First-principles data

WV₂S₄Se₂ (P3m1) by r2SCAN+D3(BJ) => average volume per atom 19.0 Å^3/atom
RbAuTeSe₂ (C2/c) by HSE06 => calculated smallest valence-to-conduction band gap at the same k-point 1.589 eV, hole effective mass mh* harmonically averaged over directions 0.539 m_0
silver antimony ditelluride (Cmmm) by SOGGA => average volume per atom 26.2 Å^3/atom [experiment: AgSbTe2 (P4/mmm): volume = 27.91 Å³/atom (293 K, diffraction)]
Ag₆CdGa (P4/mmm) by r2SCAN => ρ 9.881 g/cm3, mean nearest-neighbor separation 2.878 angstrom, average distance from the Cd site to its 12 nearest neighbors 2.936 angstrom
TaNi₇ (Fm3̄m), +1.5% uniaxial strain parallel to [110] by r2SCAN (remark: doubtful) => spin polarization around the Fermi energy -77.39 %, largest on-site spin moment 0.990 μB, strain energy Es 1.732 meV atom⁻¹, uniaxial stress σ (positive in tension) 3.409 GPa
Lu3PdNi2 (P4/mmm) by MACE-MPA-0 (machine-learned potential) => frequency of the lowest Γ-point optical mode (negative values denote imaginary frequencies) 34.16 cm⁻¹
Pd3In (Pm-3m), -0.8% uniaxial strain along [111] by SevenNet-l3i5 (machine-learned potential) => average volume per atom 16.5 Å^3/atom
LaAgSeSO₈ (P3m1) by HSE06 => calculated smallest valence-to-conduction band gap at the same k-point 4.963 eV
Ag2UO4 (I4/mmm) by r2SCAN => ΔHf -1.88 eV per atom
In4Al2P3As3 (P3m1) by r2SCAN => elastic stiffness c13 36.93 GPa, elastic stiffness c33 134.9 GPa, elastic stiffness c44 30.66 GPa, Hill-averaged Poisson ratio 0.279, Vickers hardness (empirical model) 5.361 GPa, longitudinal sound velocity vl (polycrystalline) 5.037 km s⁻¹
CdSc₂O₄ (Fd3̄m), at 4 gigapascals by B1WC => calculated band-gap energy 4.32 eV
TaMoRuCo4Rh (Amm2), +3% uniaxial strain along [100] by MACE-MPA-0 (machine-learned potential) => average volume per atom 13.0 Å^3/atom
Ca₅N₂SeS (Cm) by r2SCAN => calculated smallest valence-to-conduction band gap at the same k-point 1.760 eV
2H-CuGaO2 (P63/mmc) by r2SCAN0 => calculated band-gap energy 3.44 eV [experiment: CuGaO2 (Pna21): band gap = 1.47 eV (powder, diffuse reflectance absorption edge)]
RbLi₂CrO₄ (I4̄2m), (101)-layered antiferromagnetic order by r2SCAN => largest on-site spin moment 0.969 μB, energy relative to the FM-initialized state -0.64 meV per Cr atom
RhNi₆Au (P4/mmm) by PBEsol => magnetic moment per atom 0.57 μB per atom
CdZnO₂ (P3m1), -0.5% uniaxial strain parallel to [11̄00] by PBEsol => average volume per atom 13.9 Å^3/atom
AgAlGeSe₄ (I4̄) by LDA => hole effective mass mh* harmonically averaged over directions 0.258 m_0, polycrystalline shear modulus in the Voigt-Reuss-Hill approximation 19.95 GPa, modulus of elasticity (Hill average) 52.04 GPa, elastic stiffness c11 60.14 GPa, elastic stiffness c12 32.44 GPa
barium metaniobate (Pmma), under biaxial strain of +1.6% in the (010) plane by PBEsol => calculated band-gap energy 1.87 eV [experiment: unstrained BaNb2O6 (C2221): band gap = 3.84 eV (powder, diffuse reflectance)]
Cr₃Au₅ (Cmmm), at 4 gigapascals by PBEsol (remark: not the ground state) => magnetic moment per atom 1.47 μB per atom
LiVRhTl (F-43m), on the lattice of LiTaRhTl by PET-OMat-S+D3(BJ) (machine-learned potential) => longitudinal sound velocity vl (polycrystalline) 3.293 km s⁻¹, S-wave velocity of the polycrystalline material 1.074 km s⁻¹, elastic-constant Debye temperature TD 145.3 K
Ba₂SrRuO₆ (I4/m) by r2SCAN => magnetic moment per atom 0.20 μB per atom
NbPt2Se5Te (P3m1) by r2SCAN+SOC => N(E) within ~0.2 eV of EF 0.337 states/eV per atom
LuC2 (C2/c) by r2SCAN => N(E) within ~0.2 eV of EF 0.249 states/eV per atom, polycrystalline shear modulus in the Voigt-Reuss-Hill approximation 49.16 GPa, modulus of elasticity (Hill average) 128.4 GPa, Hill-averaged Poisson ratio 0.306, longitudinal sound velocity vl (polycrystalline) 4.536 km s⁻¹, S-wave velocity of the polycrystalline material 2.398 km s⁻¹
C₁₀H₄Cl₄N₂O₂ (C2/c), at 3 gigapascals by vdW-DF-cx => calculated smallest valence-to-conduction band gap at the same k-point 2.594 eV
Mo₃Al₂C (P4₁32), +3% equibiaxial strain in (110), other strain components zero by r2SCAN => N(E) within ~0.4 eV of EF 0.634 states/eV per atom, strain energy Es 34.47 meV atom⁻¹, mean in-plane stress σ∥ (positive = tensile) 12.94 GPa
NbNi₂Al₅ (I4/mmm) by PBEsol => frequency of the lowest Γ-point optical mode (negative values denote imaginary frequencies) 148.4 cm⁻¹
SrBrCl (Cmmm) by r2SCAN => calculated band-gap energy 5.49 eV
YPd₂Al₃ (P6/mmm) by PBEsol+D3(BJ)-ATM (remark: without LO-TO splitting) => highest phonon wavenumber at q = 0 (without LO–TO splitting) 484 cm⁻¹
C₈H₈Cl₄ (P2₁/c) by PET-MAD-S 1.6+D3(BJ) (machine-learned potential) => average volume per atom 12.2 Å^3/atom
MgAlInS₂Te₂ (C2), at the lattice parameters of CdAlInS₂Te₂ by PBEsol => effective mass of electrons 0.23 m_0
calcium molybdenum oxide (I4₁/a), at 16 gigapascals by HSE06 => calculated smallest valence-to-conduction band gap at the same k-point 4.977 eV [experiment: CaMoO4 (I41/a) at ambient pressure: band gap = 3.87 eV (powder, optical band gap)]